Calculated properties

SnNiCoMn (P4/nmm) was studied in DFT-r2SCAN, where its largest atomic magnetic moment equals 3.66 Bohr magnetons, its net magnetization equals 1.14 T, its Fermi-level spin polarization magnitude equals 15 % and its energy gain of the FM state over the most stable alternative spin configuration equals 55 meV per magnetic atom. Experimentally, SnNiCoMn (F-43m) has a saturation moment per atom of 1.2 μB (5 K, magnetisation isotherm to 50 kOe).